DFT results

We ran rev-vdW-DF2 on Ge3 O8 Sn5 (space group Cm) and found that its a is 4.982 Å, its b is 4.610 Å, its cell length c is 23.52 Å, its D$_{calc}$ is 5.776 g cm⁻³, its mean nearest-neighbour distance is 2.068 Å and its β angle of the conventional unit cell is 90.11 °. We ran r²SCAN on berlinite (AlPO$_4$) and found that its a is 4.951 Å, its cell length c is 10.97 Å, its D$_{calc}$ is 2.610 g cm⁻³, its mean nearest-neighbour distance is 1.560 Å and its minimum distance from Al to any other atom is 1.735 Å. As measured, AlPO4 (P3121) has a = 4.946, c = 10.953 Å (diffraction) and a density of 2.62 g/cm³ (berlinite, 298 K). We ran PBEsol on N6 Nb5 Zr1 (space group R32) and found that its a is 5.175 Å, its cell length c is 16.49 Å, its D$_{calc}$ is 8.333 g cm⁻³, its mean nearest-neighbour distance is 2.183 Å, its distance from niobium to the closest atom in its first coordination shell is 2.170 Å and its maximum first-shell Nb–neighbour separation r$_{max}$ is 2.210 Å. We ran PBE+U on Eu2 Pd5 Sn4 (space group Cmce) and found that its a is 10.69 Å, its b is 15.39 Å and its cell length c is 6.284 Å. We ran PBEsol on Ba2 C6 Cd1 Os1 (space group Fm-3m) and found that its a is 8.607 Å, its D$_{calc}$ is 6.766 g cm⁻³ and its mean nearest-neighbour distance is 2.225 Å. We ran r²SCAN+D3(BJ) on α-BeCl$_2$ (space group Ibam) and found that its a is 5.143 Å, its b is 9.683 Å, its cell length c is 5.201 Å, its D$_{calc}$ is 2.049 g cm⁻³, its mean nearest-neighbour distance is 2.026 Å and its distance from beryllium to the closest atom in its first coordination shell is 2.026 Å. Experimentally, it has a = 5.285, b = 9.807, c = 5.227 Å (diffraction, on the paper's own axes) and a density of 1.9 g/cm³ (orthorhombic, 298 K). When C4 Si3 Sn1 (space group P3m1) (+3% biaxial strain in the (0001) plane) is calculated with PBEsol, the a is 3.295 Å, the cell length c is 10.46 Å, the D$_{calc}$ is 4.240 g cm⁻³, the mean nearest-neighbour distance is 1.920 Å, the distance from tin to the closest atom in its first coordination shell is 2.086 Å and the maximum first-shell Sn–neighbour separation r$_{max}$ is 2.201 Å. When C1 Ge1 Sn2 (space group Pmm2) (at 1.5 GPa) is calculated with PBEsol, the a is 3.229 Å, the b is 4.293 Å, the cell length c is 5.987 Å, the D$_{calc}$ is 6.445 g cm⁻³, the mean nearest-neighbour distance is 2.220 Å and the distance from carbon to the closest atom in its first coordination shell is 1.971 Å. We ran PBE on As2 Eu1 Pd1 Pt1 (space group P4/nmm) (+1.5% biaxial strain in the (001) plane) and found that its a is 4.555 Å, its cell length c is 9.710 Å, its D$_{calc}$ is 9.946 g cm⁻³, its mean nearest-neighbour distance is 2.676 Å, its distance from palladium to the closest atom in its first coordination shell is 2.467 Å and its maximum first-shell Pd–neighbour separation r$_{max}$ is 2.558 Å. We ran LDA on Be3 Cu1 (space group C2/m) (-3% biaxial strain in the (010) plane) and found that its a is 7.617 Å, its b is 2.786 Å, its cell length c is 6.895 Å, its D$_{calc}$ is 4.546 g cm⁻³, its mean nearest-neighbour distance is 2.189 Å and its distance from copper to the closest atom in its first coordination shell is 2.227 Å. We ran PBEsol on a two-dimensional crystal of Mo2 S3 Se1 (-1.2% uniaxial strain along a shortest lattice vector) and found that its a is 3.133 Å, its b is 5.502 Å, its mean nearest-neighbour distance is 2.406 Å, its thickness t measured between outermost atomic centres is 3.282 Å, its distance from molybdenum to the closest atom in its first coordination shell is 2.383 Å and its maximum first-shell Mo–neighbour separation r$_{max}$ is 2.520 Å. When Al1 Ga1 In2 O6 (space group P-6m2) (-2.25% biaxial strain in the (0001) plane) is calculated with PBE, the a is 3.254 Å, the cell length c is 12.36 Å, the D$_{calc}$ is 6.187 g cm⁻³, the mean nearest-neighbour distance is 1.975 Å, the distance from gallium to the closest atom in its first coordination shell is 1.879 Å and the maximum first-shell Ga–neighbour separation r$_{max}$ is 2.022 Å. We ran PBE on Ga1 In7 (space group Cmmm) (+1.5% uniaxial strain along [100]) and found that its a is 6.568 Å, its b is 9.827 Å, its cell length c is 6.559 Å, its D$_{calc}$ is 6.852 g cm⁻³, its mean nearest-neighbour distance is 3.249 Å and its distance from indium to the closest atom in its first coordination shell is 3.219 Å. When Gd2Ru3Tl9 (space group Cmcm) is calculated with PBE+U, the a is 14.67 Å, the b is 8.478 Å and the cell length c is 10.63 Å. When As1 Ga2 In1 P2 (space group P3m1) (at 6 GPa) is calculated with r²SCAN, the a is 3.905 Å, the cell length c is 9.690 Å, the D$_{calc}$ is 5.076 g cm⁻³ and the mean nearest-neighbour distance is 2.372 Å. When S1 Sb2 Te2 (space group Cm) is calculated with r²SCAN+D3(BJ), the a is 14.84 Å, the b is 4.094 Å, the cell length c is 10.15 Å, the D$_{calc}$ is 5.736 g cm⁻³, the mean nearest-neighbour distance is 2.711 Å and the β angle of the conventional unit cell is 94.12 °. When Co2 In2 O5 (space group P6$_3$/mmc) is calculated with PBE+U, the a is 3.497 Å and the cell length c is 22.75 Å. When Al2 As1 Ga2 P3 (space group Cm) is calculated with PBE, the a is 14.60 Å, the b is 3.925 Å, the cell length c is 6.796 Å, the D$_{calc}$ is 3.482 g cm⁻³, the mean nearest-neighbour distance is 2.395 Å and the β angle of the conventional unit cell is 117.8 °. When Ge6 Pb1 Si1 (space group Amm2) (-1.6% uniaxial strain along [010]) is calculated with PBE, the a is 4.155 Å, the b is 8.198 Å, the cell length c is 11.90 Å, the D$_{calc}$ is 5.496 g cm⁻³, the mean nearest-neighbour distance is 2.514 Å and the distance from silicon to the closest atom in its first coordination shell is 2.509 Å. We ran PBEsol on N8 Ti7 Zr1 (space group C2/m) (-1% biaxial strain in the (001) plane) and found that its a is 10.32 Å, its b is 5.968 Å, its cell length c is 5.231 Å, its D$_{calc}$ is 5.874 g cm⁻³, its mean nearest-neighbour distance is 2.083 Å and its distance from zirconium to the closest atom in its first coordination shell is 2.176 Å. When As1 Cl1 Ta1 (space group R3m) (at 2 GPa) is calculated with PBE+D3(BJ), the a is 3.062 Å, the cell length c is 41.22 Å, the D$_{calc}$ is 8.672 g cm⁻³, the mean nearest-neighbour distance is 2.608 Å, the distance from chlorine to the closest atom in its first coordination shell is 2.520 Å and the maximum first-shell Cl–neighbour separation r$_{max}$ is 2.520 Å. When Sc3PSe7 (space group R3m) (at 4 GPa) is calculated with PBE, the a is 9.134 Å, the cell length c is 10.88 Å, the D$_{calc}$ is 4.555 g cm⁻³, the mean nearest-neighbour distance is 2.416 Å and the average distance from the Se site to its first coordination shell is 2.480 Å. We ran PBE on B2 CoAl (space group Pm-3m) (-1% uniaxial strain along [111]) and found that its a is 2.845 Å, its D$_{calc}$ is 6.194 g cm⁻³, its mean nearest-neighbour distance is 2.444 Å, its distance from aluminum to the closest atom in its first coordination shell is 2.444 Å, its maximum first-shell Al–neighbour separation r$_{max}$ is 2.471 Å and its mean ε$_{trans}$ is 0.186 %. When unstrained CoAl (CsCl type, Pm-3m) is measured, a = 2.85 Å. When unstrained CoAl (Pm-3m) is measured, the density is 6.04 g/cm³. We ran PBE on B2 Co1 Ni3 (space group Fmm2) (+1.5% uniaxial strain along [001]) and found that its a is 4.218 Å, its b is 7.006 Å, its cell length c is 7.149 Å, its D$_{calc}$ is 8.069 g cm⁻³, its mean nearest-neighbour distance is 2.126 Å and its distance from cobalt to the closest atom in its first coordination shell is 2.118 Å.